DFT results

Measurements on Bi (R-3m) find a volume of 35.39 Å³/atom (diffraction). With PET-MAD-S 1.6 (machine-learned potential), we obtain for orthorhombic Bi (space group #51) (relaxed from Pmma) (remark: doubtful) a cell volume per atom of 34.5 Å³ per atom.
Calculations on TaTiRu3Co3 (space group P4mm) (-3% biaxial strain in the (001) plane) with r2SCAN yield a cell volume per atom of 12.6 Å³ per atom.